[DFT (PBE)] body-centered cubic vanadium metal: elastic constant C44 = 23.97 GPa; vs observed: C44 = 43 GPa (bcc, single crystal, 300 K, adiabatic)
[EAM (force field)] MoTi [Cmmm, orthorhombic], +1.12% [100]/[010] shear strain (remark: doubtful: it relaxed to a cell whose proportions differ from the given one's by over 8%; without LO-TO splitting): highest zone-center phonon = 294 cm⁻¹
[DFT-LDA] Ti2PbCaO6 [P4/mmm, tetragonal]: calculated smallest direct gap = 1.548 eV
[DFT (PBE)] PtHfS4 [P2/m, monoclinic]: hole mass (harmonic mean over directions) = 0.574 m_e
[CHGNet 0.3.0 (machine-learned potential)] SiSn [P63mc, hexagonal]: volume = 27.8 Å³ per atom
[PBE+U] Hg3Rh3GdGe4 [P-6m2, hexagonal]: formation energy = -0.14 eV per atom
[DFT (PBE)] ZnHgSe2 [P3m1, trigonal], (0001) biaxial strain, ε = -1%: energy relative to the unstrained cell = 1.718 meV/atom, mean in-plane stress, positive in tension = -0.853 GPa
[DFT (PBEsol)] Ti2ZrMoSi4 [Pmmm, orthorhombic]: volume = 15.0 Å³ per atom
[DFT (PBE)] cubic barium metatitanate [Pm-3m, cubic], under uniaxial strain of -1.6% in the [110] direction: density = 5.980 g/cm³, mean distance to the nearest neighbour = 2.165 Å, shortest distance from O to its first shell of neighbours = 2.000 Å, longest distance from O to its first shell of neighbours = 2.024 Å, mean transverse strain = 0.388 %; vs observed: unstrained BaTiO3 (cubic, Pm-3m): density = 6.017 g/cm³ (above 393 K)
[PET-OMat-S+D3(BJ) (machine-learned potential)] InAlSb2 [P-4m2]: formation energy = -0.03 eV per atom
[DFT-LDA] cubic FeBaO3, FM ordering: volume = 11.5 Å³ per atom; vs observed: FeBaO3 (R3m): volume = 13.08 Å³/atom (293 K, diffraction)
[r2SCAN meta-GGA] Al3YN4 [Pm-3m, cubic]: formation energy = -1.08 eV per atom
[DFT (PBEsol)] Y2ScAlO6 [P-6m2], at 6 GPa: calculated smallest direct gap = 3.141 eV
[EAM (force field)] Ta2Zr [I4/mmm, tetragonal], under uniaxial strain of +3% in the [001] direction: volume = 19.5 Å³ per atom
[PET-OMat-S+D3(BJ) (machine-learned potential)] GaIn3Se4 [Cm, monoclinic], under uniaxial strain of +2.4% in the [010] direction (remark: without LO-TO splitting): highest zone-center phonon = 248 cm⁻¹
[DFT (PBE)] aluminum orthoniobate [Cmmm, orthorhombic], (001) biaxial strain, ε = +1%: electron effective mass = 0.84 electron masses
[DFT (PBEsol)] SnFe3 [P63/mmc, hexagonal], ferromagnetic (0001) planes stacked antiferromagnetically: density = 9.116 g/cm³, mean distance to the nearest neighbour = 2.479 Å
[DFT (PBEsol)] GaScSi2O7 [C2]: electron effective mass = 0.60 electron masses
[DFT (PBE)] GeSiN2O [P21], -3% biaxial strain in the (100) plane: hole mass (harmonic mean over directions) = 1.691 m_e, energy relative to the unstrained cell = 17.11 meV/atom, mean in-plane stress, positive in tension = -6.771 GPa
[EAM (force field)] CuAl [R-3m, rhombohedral], (10-10) biaxial strain, ε = +1%: energy relative to the unstrained cell = 2.164 meV/atom, mean in-plane stress, positive in tension = 2.566 GPa
[DFT (PBE)] TaNbC2 [Imm2] (remark: doubtful: it includes the strain energy of another functional's geometry): formation energy = -0.21 eV per atom
[r²SCAN+rVV10] Mn3HgS4 [P-3m1, trigonal], at a pressure of 1.5 GPa: magnetic moment = 0.38 μB per atom
[DFT (PBEsol)] Ti2SrSnO6 [Fm-3m, cubic]: electron effective mass = 0.58 electron masses
[PBEsol+SOC] PbGe3 [P3m1, trigonal]: density of states within about 0.2 eV of the Fermi level = 0.182 states/eV per atom, mean Fermi velocity = 4.410 10⁵ m/s
[GW (G0W0@PBEsol)] beta-gallium monoselenide [P63/mmc, hexagonal]: calculated band gap = 1.73 eV; vs observed: band gap = 2.0 eV
[DFT-LDA] W2S3Se [P-6m2, hexagonal], P-6m2 ordering, 15% unlike pairs: calculated band gap = 0.81 eV
[DFT (PBEsol)] ScSi2TaO8 [I-4m2, tetragonal], +1.5% biaxial strain in (110), no Poisson relaxation: lowest optical phonon at the zone centre (negative if imaginary) = 153.6 cm⁻¹, mean electronic relative permittivity = 4.440, long-wavelength refractive index (mean over directions) = 2.107
[DFT (PBEsol)] NaSr2TaS6 [Fm-3m]: volume = 23.5 Å³ per atom
[PET-OMAD-S (machine-learned potential)] cadmium(II) telluride, under uniaxial strain of +0.5% in the [001] direction: energy relative to the unstrained cell = 0.080 meV/atom, uniaxial stress, positive in tension = 0.135 GPa
[DFT-LDA] alpha-elemental iron: density of states within about 0.2 eV of the Fermi level = 1.044 states/eV per atom, mean Fermi velocity = 4.201 10⁵ m/s, spin polarisation near the Fermi level = 29.93 %, largest spin moment on one atom = 1.917 μB; vs observed: ordered moment = 2.2 μB (for Fe, polarized neutron diffraction)
[DFT (PBEsol)] GeSi2O6 [C2, monoclinic], (001) biaxial strain, ε = +1%: volume = 13.3 Å³ per atom
[r2SCAN meta-GGA] WMgCd2O6 [I4/m, tetragonal], with the lattice vectors of Sr2MgWO6: electron effective mass = 0.32 electron masses